Calculated properties

Within WC, a (11-20)-oriented surface of Ta-Cu compound TaCu (space group R-3m) (7.0 Å thin film) is found to have a work function Φ of 3.42 eV.
Within LDA, a (100)-oriented surface of SrCuNiAs$_{2}$ (strontium copper nickel arsenide) (space group I-4m2) (4.1 Å thin film) is found to have a work function Φ of 3.92 eV.
A (100)-oriented surface of TiSi2-type TiGe$_{2}$ (6.2 Å thin film) was studied in MS2, where its work function Φ equals 4.05 eV.
Within PBEsol, the (001) surface of B20 RhGe (space group P213) (12.1 Å film) is found to have a work function Φ of 4.59 eV.
Within LDA, neutral molybdenum on the tellurium site (site 1 of 2) in a sheet of MoTe$_{2}$ (molybdenum telluride) (36-site supercell) (remark: doubtful) is found to have a work function Φ of 4.57 eV.
Within LDA, a (010)-oriented surface of TiVSi$_{4}$ (titanium vanadium silicide) (space group Amm2) (5.1 Å thin film) is found to have a work function Φ of 4.75 eV.
Within PBEsol, a (100)-oriented surface of La-Bi compound La$_{2}$Bi (space group I4/mmm) (9.3 Å thin film) is found to have a work function Φ of 2.93 eV.
A two-dimensional structure of HfSnSe$_{2}$Te$_{2}$ (space group Pm) (1 monolayer) was studied in PBE+D3(BJ) (remark: doubtful), where its work function Φ equals 5.05 eV.
Within LAK, a (100)-oriented surface of ZrGeTe (space group P4/nmm) (7.8 Å thin film) (remark: doubtful) is found to have a work function Φ of 4.26 eV.
Within PBEsol, a (001)-oriented surface of Pd-Ni compound Pd$_{3}$Ni (space group C2/c) (8.8 Å thin film) is found to have a work function Φ of 5.25 eV.
Within PBE, a slab model of the (001) surface of VO$_{2}$ (vanadium oxide) (~7 Å thick, outermost V replaced by Mn) is found to have a work function Φ of 4.78 eV.
Within vdW-DF-C09, a (11-20)-oriented surface of PtTe (platinum telluride) (space group R-3m) (7.9 Å thin film) is found to have a work function Φ of 4.91 eV.
Within RPBE, a slab model of the (110) surface of Li-Ru-Ga compound LiRuGa$_{2}$ (~11 Å thick, outermost Ga replaced by In) is found to have a work function Φ of 3.73 eV.
Within PBE, the (010) surface of Ta3CN2 (space group Imm2) (4.5 Å film) is found to have a work function Φ of 4.71 eV.
A slab model of the (010) surface of PtNiGe$_{2}$ (platinum nickel germanide) (approximately 11 Å thick, indexed in the ordered unit cell, with Al on the outermost Ge sites) was studied in PBE, where its work function Φ equals 4.31 eV.
Within PBEsol, the (001) surface of Ru2Al3 (space group I4/mmm) (14.3 Å film) is found to have a work function Φ of 3.33 eV.
Within revPBE, the (001) surface of fcc Fe (space group Fm-3m) (7.0 Å film) (remark: not the ground state) is found to have a work function Φ of 4.50 eV. Experimentally, Fe (γ, Fm-3m) has a work function of 4.31 eV (thermionic).
Within r²SCAN, a (110)-oriented surface of bcc Mo (6.7 Å thin film) is found to have a work function Φ of 4.70 eV. Measurements on it find a work function of 4.95 eV ((110) face).
The (111) surface of CuRu3 (space group Pm-3m) (6.5 Å film) was studied in PBE, where its work function Φ equals 5.00 eV.
A (11-20)-oriented surface of ordered In$_{0.5}$Ga$_{0.5}$N (space group R-3m) (4.7 Å thin film) was studied in PBEsol (remark: doubtful), where its work function Φ equals 4.66 eV.
Within r²SCAN, a (11-20)-oriented surface of Ti$_{3}$HfCN$_{3}$ (space group R3m) (7.7 Å thin film) is found to have a work function Φ of 3.12 eV.
Within PBEsol, a (110)-oriented surface of HfTi$_{2}$N$_{3}$ (hafnium titanium nitride) (space group I4/mmm) (6.5 Å thin film) is found to have a work function Φ of 2.65 eV.
Within PBE, a (10-10)-oriented surface of Al-Cu compound AlCu (space group R-3m) (4.0 Å thin film) is found to have a work function Φ of 4.46 eV.
A (010)-oriented surface of Ta-W-Ag compound TaW$_{3}$Ag (space group Cm) (6.8 Å thin film) was studied in PBE, where its work function Φ equals 4.87 eV.